Calculated properties

In2Se5 [#9] / rev-vdW-DF2 / volume: 27.6 Å³/atom
COS [#160] / DD-PBE0 / theoretical smallest direct gap: 8.704 eV
VCoGe [#62] / PET-OMAD-S (machine-learned potential) / volume: 12.4 Å³/atom
VW3O8 [#44] / DFT (PBEsol) (remark: doubtful: the cells may differ in a second way, such as a distortion that only some of them made, so their differences needn't come from the stated change) / energy relative to the Immm order: -11.38 meV/atom
C2H6Cu [P21/c] / DFT (LDA) (remark: doubtful: it includes the strain energy of another functional's geometry) / energy of formation: 0.04 eV/atom
MoP [#194], (0001) plane strained biaxially by +2% / TPSS / density of states within about 0.2 eV of the Fermi level: 0.429 states/eV per atom / mean Fermi velocity: 5.779 10⁵ m/s
Pb3CdSe2Te2 [#166], (11-20) plane strained biaxially by -0.75% / hybrid DFT (HSE06) / theoretical smallest direct gap: 1.199 eV
ZrCrP [#62] / HISS / theoretical band gap: 0.00 eV
C5H10N2Te2 [#15], at a pressure of 2 GPa / rVV10 / hole mass (harmonic mean over directions): 0.856 m_e
YZn2In [#63], same cell size and shape as YZn2Al / DFT (r2SCAN) / mean distance to the nearest neighbour: 2.628 Å / mean distance from the In site to its 11 nearest neighbours: 2.946 Å
Nb5WC3N3 [#156] / DFT (r2SCAN) / volume: 11.0 Å³/atom
Pb3ZrTi2O9 [#6], ε_[001] = +0.8%, uniaxial / DFT (r2SCAN) / volume: 13.5 Å³/atom
La8Cu2Ag [#12], (010) plane strained biaxially by -2.4% / DFT (r2SCAN) / longest distance from La to its first shell of neighbours: 3.828 Å / strain normal to the (010) plane: 2.260 %
Fe3Pt2Ni5 [#156] / DFT (PBEsol) / density of states within about 0.2 eV of the Fermi level: 1.161 states/eV per atom / spin polarisation near the Fermi level: -67.48 % / largest spin moment on one atom: 2.648 μB
BiO2 [C2/c] / evGW0@r2SCAN / theoretical smallest direct gap: 2.582 eV; vs experimental value: optical gap = 2.0 eV (at an unstated temperature)
Mo2Co5Ir [#38] / SevenNet-l3i5 (machine-learned potential) / energy of formation: -0.11 eV/atom